DFT results

Crystal	Space group	System	measured	Functional	Remark	Result
trigonal zirconium tungsten niobium carbide (ZrWNbC3)	P3m1	-	-	MS2	-	average DOS within approximately ±0.2 eV of the Fermi level 0.344 states/eV per atom
monoclinic triiron tetraselenide	C2/m	-3% [100] uniaxial strain, lateral dimensions fixed	unstrained Fe3Se4 (monoclinic Cr3S4 type, C2/m): ordered moment = 2.27 μB (powder, for Fe, 4.2 K, neutron diffraction)	PBEsol	-	average DOS within approximately ±0.2 eV of the Fermi level 0.850 states/eV per atom; spin polarisation in the vicinity of the Fermi level -5.47 %; highest spin moment of any atom 0.731 μ_B; uniaxial stress (tension positive) -4.769 GPa
tetragonal Cd4MnPd5 intermetallic	P4/mmm	-	-	r2SCAN	not the ground state	average DOS within approximately ±0.2 eV of the Fermi level 0.282 states/eV per atom; spin polarisation in the vicinity of the Fermi level -6.83 %; highest spin moment of any atom 4.227 μ_B
CoNiGeSi	Pm	-0.5% biaxial strain in the (001) plane	-	PBEsol	-	average DOS within approximately ±0.2 eV of the Fermi level 0.351 states/eV per atom; strain energy Es 0.612 meV/atom; average in-plane normal stress (+ tensile, − compressive) -1.529 GPa
V4Mo3Ru2	P-3m1	at 4 GPa	-	HSE06	-	average DOS within approximately ±0.2 eV of the Fermi level 0.431 states/eV per atom
MoPt2-type VPt2	Immm	-	-	HISS	-	average DOS within approximately ±0.2 eV of the Fermi level 0.487 states/eV per atom; avg. Fermi velocity vF 6.677 10⁵ m/s
tetragonal Au6NiBi intermetallic	P4/mmm	cell parameters taken from Pd6NiBi	-	AM05	-	average DOS within approximately ±0.2 eV of the Fermi level 0.359 states/eV per atom
tetragonal Ti6MoFe intermetallic	I4/mmm	uniaxial strain ∥ [001]: +1.5%	-	PBEsol	-	average DOS within approximately ±0.2 eV of the Fermi level 1.367 states/eV per atom; strain energy Es 1.165 meV/atom; uniaxial stress (tension positive) 2.008 GPa
Hf2Ge	I4/mcm	+1% uniaxial strain along [001]	-	r2SCAN+SOC	doubtful	average DOS within approximately ±0.2 eV of the Fermi level 0.363 states/eV per atom
HfNi5As	P4/mmm	-	-	PBEsol	-	average DOS within approximately ±0.2 eV of the Fermi level 0.486 states/eV per atom
monoclinic barium calcium tantalum oxide (Ba2CaTaO6)	C2/m	+0.5% (001) biaxial strain	-	r2SCAN	-	average DOS within approximately ±0.2 eV of the Fermi level 0.939 states/eV per atom; strain energy Es 0.275 meV/atom; average in-plane normal stress (+ tensile, − compressive) 0.866 GPa
rhombohedral ordered InP0.25Sb0.75	R3m	uniaxial strain ∥ [0001]: -1.5%	-	r2SCAN	-	average DOS within approximately ±0.2 eV of the Fermi level 0.039 states/eV per atom; strain energy Es 1.854 meV/atom; uniaxial stress (tension positive) -1.193 GPa
orthorhombic Hf2Mn2Zn intermetallic	Immm	-	-	vdW-DF-C09	-	average DOS within approximately ±0.2 eV of the Fermi level 1.099 states/eV per atom
rhombohedral Rh4CuAl3 intermetallic	R-3m	-	-	optB88-vdW	-	average DOS within approximately ±0.2 eV of the Fermi level 0.359 states/eV per atom
orthorhombic Ru5Ir intermetallic	Amm2	cell parameters taken from Fe5Ir	-	PBEsol	doubtful	average DOS within approximately ±0.2 eV of the Fermi level 0.520 states/eV per atom
Mn3Ir	P63/mmc	at 2 GPa	-	PBEsol	-	average DOS within approximately ±0.2 eV of the Fermi level 1.055 states/eV per atom; VRH shear modulus G 187.8 GPa; VRH Young's modulus 475.5 GPa; C11 572.4 GPa; C12 228.1 GPa; C13 198.6 GPa